Within the Boltzmann equation for a metal (on r2SCAN's electron-phonon coupling, with PBEsol's spin-orbit correction), Hf2ZrSb (Cmcm) is found to have an electron MFP at 300 K of 2.8 nm, a phonon-limited electrical resistivity at 300 K of 60.60 μΩ-cm, a 300 K resistivity of 8-nm-wide square nanowires from r2SCAN, corrected for spin-orbit interaction where applicable of 53.4 μΩ-cm, an electron transport relaxation time τtr at 300 K (Drude model, r2SCAN, incl. any SOC correction) of 6.4 fs, a resistivity anisotropy ρ_max/ρ_min (r2SCAN, with any spin-orbit correction) of 2.96 and a r2SCAN electron-phonon resistivity at 300 K in the lowest-resistivity direction, including any SOC correction of 42.69 μΩ-cm.
Within r2SCAN, harmonic, Sc2PbS (R-3m) is found to have a lowest Γ-point optical phonon frequency (r2SCAN, negative if imaginary) of 76 cm-1, a highest Γ-point phonon frequency without LO-TO splitting (r2SCAN) of 353 cm-1, a softest cell-doubling zone-boundary phonon in r2SCAN (imaginary frequencies given as negative) of 43 cm-1, a largest imaginary phonon frequency (r2SCAN, given as negative, 0 if none) of 0 cm-1, a maximum phonon frequency (r2SCAN) of 360 cm-1 and an avg. phonon freq. (DFT, r2SCAN) of 185 cm-1.
Within B3LYP, Zn3BeS4 (I-42m) is found to have an ε∞ of 5.12, a lowest optical phonon frequency at Γ of 107 cm-1 and a wavenumber of the highest vibrational mode at the Brillouin zone center with TO–LO splitting of 528 cm-1.
HgZnSn2As4 (I-4) was studied in Boltzmann equation in r2SCAN+rVV10, where its proportion of κL due to wave-like phonon tunnelling at 300 K (Boltzmann equation, r2SCAN) equals 1.74 % and its mean phonon Γ/ω at 300 K (r2SCAN BTE) equals 1.36 %.
Within r2SCAN, for the best-conducting or the mean polarisation, Ba5Al9 (R-3m) (remark: above a zero of ε1 at 1.17 eV that is too damped to count) is found to have a ħω_p of the lowest plasmon (most conductive polarisation or polarisation average) of 10.73 eV.
Within r2SCAN, BiInO3 (Pna21) (gap: own, wavelength: 589, thickness: 500) is found to have a calculated absorption onset offset E_onset − Eg of 0.14 eV, a refractive index at 589 nm of 2.34 and a birefringence at a wavelength of 589 nm of 0.074.
beta-GaS (P63/mmc) was studied in derived from AMSET without the carriers' screening of phonons (r2SCAN's bands fitted to HSE06's, with spin-orbit coupling), and from the phonons' Boltzmann equation (r2SCAN+rVV10), where its ZT_max (n-type, T = 600 K, κph scaled from 300 K) equals 0.104.
When Al4SiC4 (P63mc) is measured, the volume is 11.20 Å³/atom (298 K, diffraction). Within HSE06, hexagonal Al4SiC4 is found to have a mean atomic volume of 11.2 Å³/atom.
Within BSE on r2SCAN, matlockite-type BaClF (P4/nmm) is found to have a F K-edge linear dichroism of 1.28 Mb and an E_CBM − E_peak for the first F K-edge XANES peak (BSE) of 0.2 eV.
AgCuHgGeTe4 (I-4) was studied in r2SCAN, where its magnetic moment equals 0.00 μB per atom.
Within r2SCAN, static, by perturbation theory, LaSiO3F (P-62c) is found to have a maximum co-polarised NLO coefficient d in the static limit of 1.22 pm/V and a powder-averaged static SHG coefficient of 0.843 pm/V.
SrZnPF (P4/nmm) was studied in r2SCAN, where its crystallographic density Dx equals 4.64 g/cm³, its decomposition energy ΔEd (compound minus competing phases) equals -8 meV atom⁻¹ and its atomization energy per atom equals 4.00 eV/atom.